Crystal & Space group & Functional & Average volume per atom [Å³/atom] & expt. \\
\hline
Ga9As8N & P1 & HSE06 & 21.3 & - \\
ScTaN & P4/nmm & r2SCAN & 13.8 & - \\
GeF$_2$ & P2$_1$2$_1$2$_1$ & r2SCAN+D4 & 15.6 & volume 16.73 Å³/atom (diffraction) \\
Cs$_3$VSe$_4$ & Pnma & r2SCAN+rVV10 & 37.0 & - \\
NaSc12Zr9S24 & P-62m & r2SCAN+rVV10 & 19.0 & - \\
MoNiPd & Pmmn & r2SCAN & 13.5 & - \\
BiIn$_2$O$_5$ & C2/c & r2SCAN & 14.1 & - \\
In2Zr9N8 & P-3m1 & r2SCAN & 13.8 & - \\
SiPSe & C2 & r2SCAN+rVV10 & 23.8 & - \\
Li$_2$Mg$_9$HfW$_4$O$_{24}$ & R3 & r2SCAN+U & 10.6 & - \\
Hf$_5$Re$_3$Hg$_3$ & I4mm & r2SCAN & 19.2 & - \\
hcp Gd & P6$_3$/mmc & r2SCAN & 34.0 & volume 33.05 Å³/atom (106 K, diffraction) \\